Task: estimate the DFT-LDA result for NaCl-type lanthanum mononitride.
Answer: volume 18 Å³/atom
When it is measured, the volume is 18.62 Å³/atom (diffraction).

Q: What does MACE-MPA-0+D3(BJ) (machine-learned potential) give for Sn₃S₄Se₂ (P-3m1, No. 164)?
A: The volume is 24 Å³/atom.

Q: What does PET-OMat-S (machine-learned potential) give for alpha-nickel sulphide (+1.5% axial strain in the [1-100] direction)?
A: The volume is 13 Å³/atom.
In experiments on unstrained NiS (P63/mmc), the volume is 13.60 Å³/atom (diffraction).

Task: estimate the PET-OMat-S (machine-learned potential) result for SnCSi2O8 (P3m1).
Answer: volume 18 Å³/atom

Q: What does r2SCAN+D3(BJ) give for Zn4SiGe3N8 (P1)?
A: The volume is 12 Å³/atom.

Q: What does DFT-LDA give for yttrium orthoniobate (P-4m2, No. 115)?
A: The volume is 11 Å³/atom.
In experiments on YNbO4 (C2/c), the volume is 12.22 Å³/atom (diffraction).

Task: estimate the DFT (PBEsol) result for AlGa₂BAs₄ (P3m1, No. 156).
Answer: volume 20 Å³/atom

Q: What does rev-vdW-DF2 give for Sn2SiS4 (P21/c) (+1.5% uniaxial strain along [010])?
A: The volume is 24 Å³/atom.

Task: estimate the rev-vdW-DF2 result for Ni₂LaAs₂ (I4/mmm, No. 139).
Answer: volume 17 Å³/atom

Task: estimate the PET-OMat-S (machine-learned potential) result for Ni₃PtFe₄ (C2/m, No. 12) (under biaxial strain of -1% in the (001) plane).
Answer: volume 12 Å³/atom

Task: estimate the DFT-LDA result for Sn₂Ir (Fm-3m, No. 225) (at a pressure of 3 GPa).
Answer: volume 21 Å³/atom
As measured, Sn2Ir (Fm-3m) at ambient pressure has a volume of 21.22 Å³/atom (diffraction).

Task: estimate the PET-OMat-S (machine-learned potential) result for SnGe₃SSe₃ (Pmm2, No. 25).
Answer: volume 24 Å³/atom

Task: estimate the PET-OMAD-S (machine-learned potential) result for YSc2Al3N6 (C2/m) (+2% biaxial strain in the (001) plane).
Answer: volume 11 Å³/atom

Q: What does DFT (PBEsol) give for magnesium gallium sulfide (Cccm, No. 66)?
A: The volume is 20 Å³/atom.
When MgGa2S4 (C2/c) is measured, the volume is 20.81 Å³/atom (diffraction).

Q: What does DFT (PBEsol) give for SnSiO₄ (P-3m1, No. 164)?
A: The volume is 22 Å³/atom.

Task: estimate the GFN1-xTB (tight binding) result for wurtzite gallium mononitride (P6₃mc, No. 186) (at a pressure of 4 GPa).
Answer: volume 12 Å³/atom
When GaN (P63mc) at ambient pressure is measured, the volume is 11.52 Å³/atom (diffraction).